| Compound | Symmetry | Case | Theory | Remark | Result | measured |
|---|---|---|---|---|---|---|
| AgZnGa | I4mm | - | r2SCAN+rVV10 | - | E_form 0.04 eV per atom | - |
| Sc₆BSe₅ | C2/m | neutral missing Se atom (V_{Se}) (site 1 of 3), simulation box of 36 atoms | DFT-LDA | - | D(E) averaged from about 0.4 eV below to about 0.4 eV above E_F 0.476 states/eV per atom | - |
| ScZrBi | - | (001)-oriented film, thickness ≈ 8 Å, indices referred to the ordered cell, Li substituted for the outermost Sc | mTASK | - | D(E) averaged from about 0.2 eV below to about 0.2 eV above E_F 0.816 states/eV per atom | - |
| La3Mn2Sb3O14 | R-3m | Ga substituting for Mn (8-fold site), 1 in 4 | r²SCAN | - | length of lattice vector a 7.578 Å; c lattice constant 17.77 Å; avg. dopant–NN distance (2 neighbors) 1.987 Å; volumetric strain based on volume per atom 0.309 % | - |
| YFe₂Ge₂ | I4/mmm | As substitutional on Ge (As_{Ge}), 25% As doping | HSE | doubtful: the cells may be in different spin or electronic states, so their differences needn't come from the stated change | D(E) averaged from about 0.4 eV below to about 0.4 eV above E_F 0.266 states/eV per atom; degree of spin polarisation around E_F -16.82 %; total spin magnetic moment of the cell 10.49 Bohr magnetons; max. atomic spin moment m_s 2.744 Bohr magnetons | - |
| Ca2ZnN2 | I4/mmm | - | DFT-LDA | - | E_form -1.00 eV per atom | formation enthalpy = -378.9 kJ/mol (powder, high-temperature oxide melt drop solution calorimetry) |
| Pt₅Cu₂Ga(100) surface | Pbam | 10.7 Å thick | GGA-PBEsol | - | D(E) averaged from about 0.2 eV below to about 0.2 eV above E_F 0.749 states/eV per atom | - |
| WMoS₂Se₂ | P2/m | two-dimensional crystal, 2-layer | MS1 | - | calculated direct gap E_g,dir 1.696 eV | WMoS2Se2 (alloy, P63/mmc): optical gap = 1.74 eV (nanostructure, UV-Vis absorbance) |
| K2ScBiTe4 | P2/m | Sn substituting for Bi, 1 in 4 | mBEEF | doubtful: it includes the strain energy of another functional's geometry | substitution energy E_sub 0.42 eV | - |
| FeCo3B4 | Cm | - | GGA-PBEsol | - | D(E) averaged from about 0.4 eV below to about 0.4 eV above E_F 0.590 states/eV per atom; degree of spin polarisation around E_F -12.18 %; Voigt–Reuss–Hill shear modulus 151.2 GPa; Hill Young's modulus E_H 392.0 GPa; maximum zone-centre vibrational frequency of the computational cell 675.9 1/cm; max. atomic spin moment m_s 0.487 Bohr magnetons | - |
| Co2NiAl3 | P3m1 | (11-20) surface, 4.0 Å film | GGA-PBEsol | - | surface formation energy 1.93 J/m² | - |
| NiAgF₂(11-20) surface | R-3m | 5.8 Å thick | PBEsol+DMFT | - | largest long-lived d-shell local moment in the paramagnetic state 1.940 Bohr magnetons; max. d-shell μ_inst 1.956 Bohr magnetons | - |
| NiPS | Pca21 | (100) surface, 10.9 Å film | r²SCAN | - | D(E) averaged from about 0.2 eV below to about 0.2 eV above E_F 0.436 states/eV per atom | - |
| Mg₂GeSi₂O₈ | C2/m | - | SevenNet-l3i5 (machine-learned potential) | - | average volume per atom 10.8 A^3/atom | - |
| Ta₃WMo₈ | Immm | - | EAM (force field) | without LO-TO splitting | highest Γ-point phonon frequency 265 1/cm | - |
| SrMnNiGe₂ | I-4m2 | - | r²SCAN | - | incompressibility 72 GPa | - |